Simulation summary

Compound & Symmetry & Case & Method & Remark & Volume per atom [Å^3/atom] & lab value \\
\hline
InRh2Fe & Fm-3m, no. 225 & - & MACE-MPA-0 (machine-learned potential) & - & 15.4 & - \\
AgSr2P & R-3m, no. 166 & - & DFT-r2SCAN & - & 33.0 & - \\
Mg4SeTe3 & Cmmm, no. 65 & - & DFT-PBEsol & - & 24.4 & - \\
Ca3ZnO4 & Cmmm & -2.4% uniaxial strain along [001] & rigid-ion Morse (force field) & - & 12.5 & - \\
AlNi2Ca & R-3m, no. 166 & - & MS1 & - & 18.2 & - \\
Mo4Ta3 & R-3m, no. 166 & - & PET-OMAD-S (machine-learned potential) & - & 16.2 & - \\
InLaTe2 & R3m, no. 160 & - & vdW-DF & - & 41.5 & - \\
trigonal selenium & P3_121, no. 152 & +1.5% strain applied along the [1-100] axis & rVV10 & doubtful: it relaxed to a cell whose proportions differ from the given one's by over 8% & 27.0 & unstrained Se (P3121): volume 26.10 Å³/atom (diffraction) \\
Be3HgSe3Te & P3m1, no. 156 & - & DFT-HSE06 & - & 22.0 & - \\
B1 indium nitride & - & - & GAM & - & 13.4 & InN (P63mc): volume 15.39 Å³/atom (diffraction) \\
RbKZnO2 & I4mm & - & r2SCAN+D3(BJ) & - & 21.1 & - \\
SnSiC2 & Cm, no. 8 & - & DFT-HSE06 & - & 13.2 & - \\